DFT results

Compound & Space group & System & Method & Result & expt. \\
\hline
rutile tin dioxide & P4$_{2}$/mnm & - & PET-OMat-S (machine-learned potential) & cell volume per atom 12.6 Å^3/atom & volume = 11.92 Å³/atom (diffraction) \\
trigonal Cd$_{6}$Se$_{5}$Te & P3m1 & - & Stillinger-Weber (force field) & Hill-averaged shear modulus G$_{H}$ 28.13 GPa; VRH-averaged elastic modulus E 71.21 GPa; single-crystal elastic constant C11 88.36 GPa; single-crystal elastic constant C12 32.54 GPa; single-crystal elastic constant C13 29.58 GPa; single-crystal elastic constant C33 95.89 GPa & - \\
galena (lead sulfide) & - & starting from the halite prototype & DFT-PBEsol & calculated E$_{gap}$ 0.20 eV & band gap = 0.41 eV (cubic, 298 K) \\
rhombohedral Ge$_{3}$Sn$_{3}$N$_{8}$ & R$\bar{3}$m & (11$\bar{2}$0) in-plane biaxial strain of -2% & DFT-PBEsol & m$_{h}$* (harmonic average over directions) 0.683 m_0; energy relative to the unstrained structure 13.77 meV atom⁻¹; ⟨σ$_{∥}$⟩ (tension positive) -9.479 GPa & - \\